## oxygen vacancy in amorphous In–Ga–Zn–O (In:Ga:Zn = 1:3:2), 168-atom model no. 1
HISS + transition-state theory with r²SCAN prefactors results
remark: a learned potential made the glass; not checked against measurements; corrected for the glass's own relaxation
activation energy of the defect's diffusivity (charge +2, 100 to 400 °C): 1.82 eV
log10 of the diffusivity's Arrhenius prefactor in cm²/s (charge +2, 100 to 400 °C): -1.4

## Cu(100) + 3.9 N/nm² (adsorbed on the bare surface), removal of one surface atom as Cu(g), simulation cell with a 1.01 nm² cross-section parallel to the surface
r²SCAN+rVV10 results
remark: not checked against measurements; an upper bound
removal energy (at the easiest site found, with any ligands taken from the surface): 4.91 eV

## gas-phase ion-pair formation e⁻ + Ge(O)Me → GeMe⁺ + O⁻ + e⁻
r²SCAN-D4//ωB97X-D3(BJ) results
remark: not checked against measurements
thermochemical threshold energy at 0 K: 10.51 eV

## third intermediate in the aqueous cleavage of the Si-N bond of SiF3-NHSiH3 (a cluster model of silicon nitride) by OH⁻, 3 further explicit waters, etchant at 1 mol/L, associative path; at this point: adduct
ωB97M-V/SMD//B3LYP-D4 results
Si-N Wiberg bond order (bond to the leaving group): 0.35
intrinsic atomic orbital charge on the central Si: 1.96 e
intrinsic atomic orbital charge on the leaving N: -0.95 e
Si-O Wiberg bond order (new bond): 0.92

## hcp Cd [P63/mmc]
DFT (r2SCAN) results
lattice constant a: 2.963 Å
lattice constant c: 5.805 Å
experiment: a = 2.98, c = 5.62 Å (hexagonal)

## amorphous InGaZnO4 (cooled at 3 K/ps), In atom (neighbours O at 2.12, 2.13, 2.14, 2.15, 2.27 and 2.32 Å; nearest metal Ga at 3.18 Å; 4.86 Å from the defect) at an O vacancy (charge +1; the missing O was bonded to 2 In and 1 Zn; nearest metals Zn at 1.9 Å, In at 2.0 Å, In at 2.0 Å, Ga at 3.3 Å and Zn at 3.6 Å)
DFT (r2SCAN) results
remark: a learned potential made the glass; this form is never the stable one in HSE06
net s spin on the atom (in its PAW sphere): 0.005 electrons
net p spin on the atom (in its PAW sphere): 0.003 electrons
net d spin on the atom (in its PAW sphere): 0.002 electrons

## T-phase (P42/nmc) ZrO2 (110) film with 6 layers of metal ions and vacuum on both sides, planes indexed in a 3.6 × 3.6 × 5.2 Å lattice, strained by -3% along both in-plane axes, bare surfaces
r²SCAN+rVV10 results
remark: not checked against measurements; it may have no barrier to the lower form; only metastable
mean bond length in cation layer 1 (counted from the surface, mean of both faces): 2.059 Å
mean bond length in cation layer 2 (counted from the surface, mean of both faces): 2.138 Å
mean bond length in cation layer 3 (counted from the surface, mean of both faces): 2.151 Å

## the gas-phase dissociative electron attachment e⁻ + CuCp(OH) → Cu(OH)⁻ + Cp
r²SCAN-D4//ωB97X-D3(BJ) results
remark: not checked against measurements; the double hybrid and the other functionals disagree
thermochemical threshold energy at 0 K: 1.32 eV

## P-doped silica glass (PSG, atomic P/Si = 1/8, Si32P4O74 supercell), reaction P-O + NH3 → P-NH2 + H-O of one molecule with one P-O bond, before reaction, molecule adjacent to a single bond of length 1.58 Å selected for low TS energy, target P bound to 4 O, departing O bound to 2 P with a bond angle of 132°
r²SCAN+rVV10 results
remark: the glass is a bond-switching model; other bonds change too
distance from the attacked P to the leaving O: 1.58 Å
distance from the attacked P to the molecule's N: 3.60 Å
distance from the molecule's N to the transferred H: 1.03 Å
distance from the leaving O to the transferred H: 4.43 Å

## amorphous Si3N4 surface with 4.3 F/nm² and 4.3 NH/nm², etch step (*N)SiF3 + H2O(g) → *NH + SiF3(OH)(g) (H2O breaking the last Si-N back bond; once the site has reacted with 2 HF), Si site with initial Si-F bond lengths of 1.57, 1.57 and 1.58 Å and Si-N of 1.68 Å, cleavage of the 1.68 Å bond, 1.16 nm² surface cell
r²SCAN+rVV10 results
remark: one patch of a glass that a learned potential made; one site of one small amorphous model; the reference surface relaxed to a lower form; the surface is metastable, as it has a lower form
highest occupied level of the slab (before the step, relative to vacuum): -6.39 eV
lowest unoccupied level of the slab (before the step, relative to vacuum): -2.17 eV

## titanium monosilicide (TiSi) [Pnma, orthorhombic], substitutional tungsten on the titanium site (WTi)
LAK + defect scattering theory results
remark: not checked against measurements; only the initial slope, as a whole at.% may add far less
residual resistivity in the dilute limit (averaged over directions): 25.3 μΩ cm per at.%

## Si–O bond cleavage in SiF3-OSiH3 (a cluster model of SiO2) by aqueous F⁻ in the presence of NH4⁺, associative reaction path, 1 M etchant as a preformed complex, 3 added explicit waters
r²SCAN-D4/SMD//B3LYP-D4 results
remark: this method missed its lab check
Gibbs energy of the fourth transition state relative to the separated reactants (Si-O breaks, 25 °C): -3.0 kJ/mol
Gibbs energy of the product complex relative to the separated reactants (25 °C): -19.9 kJ/mol

## zinc-blende SiGe [F-43m, cubic], phosphorus-hydrogen pair (P_Ge–H_i), an ordered alloy, charge 0, C3v symmetry, atom: the defect's H, with 1 Si as neighbours
DFT (r2SCAN) results
single-atom (Einstein) wavenumber (stiffest axis, with all other atoms held): 1831 cm-1
single-atom (Einstein) wavenumber (middle axis, with all other atoms held): 817 cm-1
single-atom (Einstein) wavenumber (softest axis, with all other atoms held): 811 cm-1

## gaseous Ti(SiH3)3, name: tris(silyl)titanium
ωB97M-V//ωB97X-D3(BJ) results
remark: not checked against measurements
adiabatic ionization energy (the cation is rearranged): 5.53 eV

## slab model of the monoclinic HfO2 (-111) surface (P21/c, free-standing, 2 cation layers), H2O coverage of 4 per 44 Å² on each side
r²SCAN+rVV10 results
remark: not checked against measurements; some molecules are loosely bound and turn easily; sensitive to the arrangement of H
magnitude of the difference between its faces' vacuum levels: 0.00 eV
change in ionisation energy from the bare film (from the bulk band edge, mean of both faces): -1.73 eV

## reaction Nb(O)H(g) + e⁻ → NbO⁺(g) + H⁻(g) + e⁻
CCSD(T)//ωB97X-D3(BJ) results
remark: not checked against measurements; some of this molecule's thresholds have a large triples correction
thermochemical threshold energy at 0 K: 9.16 eV

## gaseous HfCl3I, name: trichloroiodohafnium
CCSD(T)//ωB97X-D3(BJ) results
remark: not checked against measurements; probably a little low, as the bonds to iodine come out too short
vertical electron affinity: 0.69 eV
anion vertical detachment energy: 2.12 eV

## a-SiO2 with a surface OH coverage of 4.1 per nm², reaction O-H* + MoOCl4 → O-MoOCl3* + HCl at a full inhibitor layer of bis(dimethylamino)dimethylsilane (bound by SiMe2(NMe2)2 + H* → SiC4H12N* + C2H7N; 2.1 per nm²), surface cell area 1.45 nm², p = 10 Pa
transition-state theory on optB88-vdW//r²SCAN+rVV10 results
remark: not checked against measurements; one patch of a glass that a learned potential made; the adsorbed precursor is ionized, so this holds only at about one per cell; the slab has a lower form; with estimated vibrations
log10 of the net rate per site in s⁻¹, ignoring competing reactions (250 °C): -3.8
log10 of the net rate per site in s⁻¹, ignoring competing reactions (400 °C): -3.2
log10 of the net rate per site in s⁻¹, ignoring competing reactions (550 °C): -2.7

## gaseous TiS, name: titanium monosulfide
binary-encounter-Bethe (BEB) theory on Hartree-Fock orbitals with an ωB97M-V threshold results
remark: not checked against measurements; Hartree-Fock's electronic state may differ from DFT's
electron-impact ionization rate coefficient (Maxwellian electrons, kT = 2 eV): 1.3e-15 m³/s
electron-impact ionization rate coefficient (Maxwellian electrons, kT = 3 eV): 6.8e-15 m³/s
electron-impact ionization rate coefficient (Maxwellian electrons, kT = 5 eV): 2.9e-14 m³/s
electron-impact ionization rate coefficient (Maxwellian electrons, kT = 10 eV): 1e-13 m³/s

## unpassivated MgO(100) surface, etch step F2(g) → F (on 1 Mg and 1 O) + F (on 1 Mg) (F2 breaking its F-F bond), computational cell spanning 1.41 nm² in the surface plane
r²SCAN+rVV10 results
zero-point correction to the reaction energy (from the separated reactants to the product): 0.00 eV

## rutile TiO2, (001) film strained 25% of the way to the lattice of RuO2, space group P42/mnm, the ideal rutile cell's axes a ≤ b, single domain at 0 K and fixed strain
DFT (LDA) results
remark: the same calculation in r2SCAN+rVV10 missed its lab check; undoped rutile TiO2 comes out much too soft
permittivity between fields of ±1 MV/cm (normal to the film): 241
polarization induced by 1 MV/cm (normal to the film): 21.26 μC/cm²
energy density stored at 1 MV/cm (normal to the film): 9.83 J/cm³

## niobium subnitride (Nb2N) [P-31m, trigonal]
DFT (r2SCAN) results
formation energy: -1.06 eV/atom
experiment: formation enthalpy -255.6 kJ/mol (298.15 K, combustion bomb calorimetry)

## a free-standing (111) film of 8 cation layers cut from polar orthorhombic (Pca21) Hf0.5Zr0.5O2, polar axis c, Hf and Zr in alternate planes, with 4 H2O taken up on each face per 45 Å² cell
r²SCAN+rVV10 results
remark: not checked against measurements
effective coordination number in cation layer 1 (counted from the polarization's positive face): 6.4
effective coordination number in cation layer 2 (counted from the polarization's positive face): 6.5
effective coordination number in cation layer 3 (counted from the polarization's positive face): 6.6
effective coordination number in cation layer 4 (counted from the polarization's positive face): 6.6
effective coordination number in cation layer 5 (counted from the polarization's positive face): 6.6
effective coordination number in cation layer 6 (counted from the polarization's positive face): 6.6

## gas-phase reaction ZnMe(OH) → Zn(OH) + Me
ωB97M-V//PBE0-D3(BJ) results
remark: this method missed its lab check
bond dissociation enthalpy at 298 K: 319.9 kJ/mol
Gibbs energy of reaction at 298 K and 1 bar: 279 kJ/mol
Gibbs energy of reaction at 500 K and 1 bar: 249 kJ/mol
Gibbs energy of reaction at 700 K and 1 bar: 220 kJ/mol

## a-GaZnO (Ga:Zn = 1:2), metal with a share of the trapped electrons at an O vacancy holding one H (charge -1; with two electrons trapped on metals)
LAK ΔSCF on r²SCAN geometries results
remark: not checked against measurements; a learned potential made the glass; without the cell's charged background, about 0.2 eV higher per unit of positive charge; some sites may ionize in a larger cell; some sites include a lasting rearrangement of the glass; most sites are probably less stable than at charge +1
core-level Zn 2p binding-energy shift (relative to its element's mean in the defect-free film, mean over 6 sites where that is Zn): -0.13 eV
core-level Zn 2p binding-energy shift (relative to its element's mean in the defect-free film, lowest of 6 sites where that is Zn): -0.69 eV
core-level Zn 2p binding-energy shift (relative to its element's mean in the defect-free film, highest of 6 sites where that is Zn): 0.52 eV

## β-Ga2O3 [C2/m], Cr on Ga's site, charge +1, spin 1, on the Ga site with 6 O at a mean 2.00 Å, about Cs symmetry, nucleus: Cr with 6 O at 1.85 to 2.02 Å, part of the defect and with the most spin
r²SCAN on HSE06 geometries results
remark: not checked against measurements
quadrupole coupling eQVzz/h of ⁵³Cr: 28.8 MHz

## wurtzite AlN with Ga on 66.7% of the cation sites, stress-free, one quasi-random Ga32Al16N48 cell
DFT (PBEsol) results
remark: the same calculation in r2SCAN+rVV10 missed its lab check
optical permittivity perpendicular to c: 5.34
optical permittivity along c: 5.53

## amorphous InGaZnO_x (In/Ga/Zn molar ratio 2/1/1), O atom (neighbours In at 2.07 Å (which has 5 O), In at 2.11 Å (5 O), In at 2.18 Å (6 O)), quenched structure 1, no defects
LAK ΔSCF on r²SCAN geometries results
remark: not checked against measurements; a learned potential made the glass
core-level O 1s binding-energy shift (relative to its element's mean in the defect-free film): -0.49 eV

## CuAl [C2/m, monoclinic], substitutional ruthenium on the copper site (RuCu), Cu 2a site, β = 125°
RPBE + defect scattering theory results
remark: not checked against measurements
residual resistivity in the dilute limit (averaged over directions): 10.9 μΩ cm per at.%

## all-amorphous ZrO2-on-Al2O3 stack, Al atom (bonded to 5 O at 1.79 to 2.04 Å; 1.7 Å from the defect's centre; 2.0 Å into the amorphous Al2O3 from the interface) at an O vacancy (charge +2; 0.3 Å into the amorphous Al2O3 from the interface) in a stack
PBEsol ΔSCF on HSE06 geometries results
remark: atoms' shifts narrowly missed their lab check; one small model of the interface; includes a wider rearrangement of the stack; atoms move off their sites; the defect has rebonded away from its first site; the frozen core made Al's shifts 12% off in test molecules
final-state (screening) part of the Al 2p shift (relative to the same atom without the defect): -0.01 eV

## aqueous acid etch step on an oxidized Ta nitride surface (cluster TaO(OH)2-NHTaO(OH)2, Ta-N bond hydrolyzed with H3O⁺), reactants plus 3 explicit H2O, etchant conc. 1 M, hydrolysis route
r²SCAN-D4/SMD//B3LYP-D4 results
remark: this method missed its lab check; the metal has fewer neighbors than in many solids, so may react far more easily than its film; the metal may hold too few waters; ωB97M-V's barriers on metals are below measured ones; forms with a further bridge, which can be much lower, were left out
Gibbs energy barrier at 25 °C (largest rise from the reactants or any minimum reached first): 40.0 kJ/mol
log10 of the Eyring rate per bond in s⁻¹ (25 °C, 1 mol/L of etchant): 5.8

## gaseous Pd(O2CH), name: (formato)palladium
CCSD(T)//ωB97X-D3(BJ) results
remark: not checked against measurements; spin-contaminated
adiabatic ionization energy: 8.98 eV